Q: What does HSE06 hybrid DFT give for CdLa2VO6 [R-3] (on the lattice of MgLa2VO6)?
A: The lowest ω_opt(Γ) (< 0 if imaginary) is -100.4 cm-1.

Task: estimate the GGA-PBEsol result for Zr4CdGa [I422] (+2% uniaxial strain along [110], other dimensions held).
Answer: lowest ω_opt(Γ) (< 0 if imaginary) 83.98 cm-1

Q: What does MS-B86bl give for Zr3Si [Pm-3n]?
A: The volume is 20 Å³/atom.

Task: estimate the DFT-LDA result for YCo4Ga [F-43m].
Answer: density of states N(E) averaged over approximately E_F ± 0.2 eV 1.396 states/eV per atom, spin polarisation in the vicinity of the Fermi level -56.13 % and largest on-site spin moment 0.753 μB
As measured, YCo4Ga (alloy, P6/mmm) has an ordered moment of 1 μB (for Co, 293 K, neutron powder diffraction).

Task: estimate the HSE06 hybrid DFT result for CdInGaTe2S2 [P1] (on the lattice of ZnInGaTe2S2).
Answer: calculated minimum direct band gap 1.879 eV

Q: What does HSE06 hybrid DFT give for Ag2CdZrS4 [I-42m]?
A: The electron band mass is 0.82 m0.

Q: What does PBEsol+DMFT give for Hf3TiC4 [I4/mmm]?
A: The largest paramagnetic-state d-shell local moment at long times is 0.000 μB, the largest unscreened (instantaneous) d-shell local moment is 1.476 μB and the quasiparticle mass enhancement is 1.014.

Task: estimate the r2SCAN meta-GGA result for MgCdO2 [I-42d].
Answer: lowest ω_opt(Γ) (< 0 if imaginary) 101.9 cm-1, average κ_L at 300 K 13.62 W/(m·K), basal-plane (⊥ c) lattice thermal conductivity at T = 300 K 13.88 W/(m·K), c-axis phonon thermal conductivity κ_ph at T = 300 K 13.12 W/(m·K) and direction-averaged lattice contribution to the thermal conductivity at 300 K with every element isotopically pure 14.24 W/(m·K)

Q: What does HSE06 hybrid DFT give for RhAsSe [P2_13]?
A: The volume is 17 Å³/atom.

Q: What does r2SCAN meta-GGA give for GeSi3 [Cmcm]?
A: The volume is 21 Å³/atom.

Q: What does DFT-LDA give for Sc4Se5S [Fdd2] (remark: doubtful: it includes the strain energy of another functional's geometry)?
A: The energy relative to the composition-weighted average of Sc2S3 and Sc2Se3 in their Fddd forms is 2.380 meV/atom.

Q: What does r2SCAN meta-GGA give for hafnon (HfSiO4) (+1.5% biaxial strain in the (001) plane)?
A: The lowest ω_opt(Γ) (< 0 if imaginary) is 154.3 cm-1, the average κ_L at 300 K is 17.66 W/(m·K), the basal-plane (⊥ c) lattice thermal conductivity at T = 300 K is 16.23 W/(m·K), the c-axis phonon thermal conductivity κ_ph at T = 300 K is 20.51 W/(m·K) and the direction-averaged lattice contribution to the thermal conductivity at 300 K with every element isotopically pure is 17.77 W/(m·K).
When unstrained HfSiO4 (I41/amd) is measured, the thermal conductivity is 11 W/(m K) (polycrystal, 295 K).

Task: estimate the GGA-PBEsol result for ZrAuAl [P6_3/mmc].
Answer: density of states N(E) averaged over approximately E_F ± 0.2 eV 0.847 states/eV per atom, shear modulus (VRH average) 50.03 GPa, Hill-averaged Young's modulus 133.3 GPa, C11 250.7 GPa, C12 90.72 GPa and C13 116.7 GPa

Task: estimate the HSE06 hybrid DFT result for Cu2CdSnSSe3 [Cm].
Answer: heat of formation -0.5 eV atom⁻¹

Q: What does B1WC give for SiSn [P-6m2] (at 3 GPa)?
A: The calculated minimum direct band gap is 0.951 eV.

Q: What does LAK give for Co2ZrGe2 [I4/mmm]?
A: The density of states N(E) averaged over approximately E_F ± 0.4 eV is 0.533 states/eV per atom.

Q: What does HSE06 hybrid DFT give for IrPtAl2 [Cmme]?
A: The heat of formation is -1.0 eV atom⁻¹.

Task: estimate the HSE06 hybrid DFT result for IrIn2 [I4/mcm].
Answer: density of states N(E) averaged over approximately E_F ± 0.2 eV 0.475 states/eV per atom, shear modulus (VRH average) 46.74 GPa, Hill-averaged Young's modulus 117.6 GPa, C11 135.6 GPa, C12 86.62 GPa and C13 30.79 GPa

Task: estimate the rSCAN result for PdSnF6 [R-3] (-0.75% biaxial strain in the (0001) plane).
Answer: density of states N(E) averaged over approximately E_F ± 0.2 eV 0.917 states/eV per atom

Task: estimate the SevenNet-0 (machine-learned potential) result for PbHfO3 [R3c].
Answer: volume 14 Å³/atom
Measurements on PbHfO3 (Pbam) find a volume of 13.97 Å³/atom (diffraction).

Q: What does r2SCAN+rVV10 give for VFeRhPt [Pmmm] (+1% uniaxial strain along [001]) (remark: doubtful)?
A: The density of states N(E) averaged over approximately E_F ± 0.2 eV is 0.504 states/eV per atom, the average Fermi velocity is 3.922 10⁵ m/s, the spin polarisation in the vicinity of the Fermi level is -75.69 % and the largest on-site spin moment is 3.159 μB.

Task: estimate the rMS-RPBEl result for Cs2AuCdI [P4/nmm] (at 8 GPa).
Answer: density of states N(E) averaged over approximately E_F ± 0.2 eV 0.176 states/eV per atom

Q: What does PET-OMat-S (machine-learned potential) give for CdHgZn2Se4 [P3m1] (at 4 GPa)?
A: The volume is 25 Å³/atom.

Q: What does PET-OMAD-S (machine-learned potential) give for Sr2GaSi3 [Pmm2]?
A: The heat of formation is -0.5 eV atom⁻¹.